Simulation summary

[SevenNet-l3i5 (machine-learned potential)] ordered Sn0.4Si0.2Ge0.4 in Imm2: cell volume per atom = 27.1 A^3/atom
[rev-vdW-DF2] SrRh2Sn2 in I4/mmm: cell volume per atom = 23.5 A^3/atom
[optPBE-vdW] Cd3In2GaSb3S3 in Cm: cell volume per atom = 30.6 A^3/atom
[PET-OMat-S+D3(BJ) (machine-learned potential)] Mg3HgZn2Te6 in P3m1: cell volume per atom = 31.7 A^3/atom
[r2SCAN meta-GGA] Sr2AuGa3 in P-6m2: cell volume per atom = 25.5 A^3/atom
[PET-OMAD-S+D3(BJ) (machine-learned potential)] ZrS2 in R-3m, external pressure of 2 GPa: cell volume per atom = 20.1 A^3/atom
[GFN1-xTB (tight binding)] ordered W0.25Mo0.75S0.25Se1.75 in P3m1, external pressure of 4.5 GPa: cell volume per atom = 18.0 A^3/atom
[r2SCAN meta-GGA] PtGe in P4/nmm: cell volume per atom = 16.1 A^3/atom; vs observed: PtGe (Pnma): volume = 16.08 Å³/atom (diffraction)
[HSE06 hybrid DFT] ordered BaSe0.8Te0.2 in Immm: cell volume per atom = 37.9 A^3/atom
[PBEsol+D3] BiAlF6 in R-3 (remark: doubtful: it relaxed to a cell whose proportions differ from the given one's by over 8%): cell volume per atom = 13.0 A^3/atom
[DFT (PBEsol)] BeCuAgSiS4 in I-4: cell volume per atom = 17.4 A^3/atom
[HSE06 hybrid DFT] La4Pd2Zn2BC in I4/mmm, +1.2% [100] uniaxial strain: cell volume per atom = 23.5 A^3/atom
[r2SCAN+rVV10] PdPt2Te3Se3 in R3: cell volume per atom = 22.4 A^3/atom
[DFT (PBEsol)] ordered Ge0.25Si0.75 in R3m: cell volume per atom = 20.6 A^3/atom
[r2SCAN meta-GGA] Mo2SiP in Pmn21: cell volume per atom = 14.6 A^3/atom
[LCBOP (force field)] cubic diamond (C), under biaxial strain of +3% in the (110) plane: cell volume per atom = 6.0 A^3/atom; vs observed: unstrained C (Fd-3m): volume = 5.67 Å³/atom (diffraction)
[rVV10] LuSc3C2Cl4 in Pm (remark: doubtful: it relaxed to a cell whose proportions differ from the given one's by over 8%): cell volume per atom = 18.8 A^3/atom
[r2SCAN+D3(BJ)-ATM+SOC] ordered Mg0.2Hg0.2Zn0.6S in R3m: cell volume per atom = 21.1 A^3/atom
[DFT (PBEsol)] CsRbIn2Br6 in Cm: cell volume per atom = 41.8 A^3/atom
[r2SCAN meta-GGA] LaY2Sn in P4mm: cell volume per atom = 30.9 A^3/atom
[PBEsol+D3(BJ)-ATM] L10 VPt, +1% [001] uniaxial strain: cell volume per atom = 13.5 A^3/atom; vs observed: unstrained VPt (P4/mmm): volume = 14.08 Å³/atom (diffraction)
[HSE06 hybrid DFT] MgYZnGe2 in P3m1: cell volume per atom = 21.7 A^3/atom
[DFT (PBEsol)] La2FeAlO6 in I4/m, +3% biaxial strain in the (001) plane (remark: not the ground state): cell volume per atom = 11.8 A^3/atom
[r2SCAN+D3(BJ)] La4AsPCl4 in C2/m: cell volume per atom = 29.0 A^3/atom
[HISS] Ag2ZnPbTe4 in I-42m, external pressure of 4 GPa: cell volume per atom = 30.2 A^3/atom
[r2SCAN meta-GGA] La3As2 in C2/m: cell volume per atom = 34.1 A^3/atom
[HSE06 hybrid DFT] CdInAsS in R3m, +1.5% [0001] uniaxial strain: cell volume per atom = 27.3 A^3/atom
[BLYP] Al4N2PSb in Pm, +1% [001] uniaxial strain: cell volume per atom = 17.2 A^3/atom
[DFT-LDA] Sb2S3 in P-1: cell volume per atom = 25.5 A^3/atom; vs observed: Sb2S3 (Pnma): volume = 24.36 Å³/atom (diffraction)
[HSE12s] RhPdO2 delafossite: cell volume per atom = 11.8 A^3/atom
[r2SCAN+rVV10] Fe7Ga in I4/mmm, under biaxial strain of +3% in the (110) plane: cell volume per atom = 12.0 A^3/atom
[r2SCAN+rVV10] CsRbLiSb in P21/m: cell volume per atom = 40.2 A^3/atom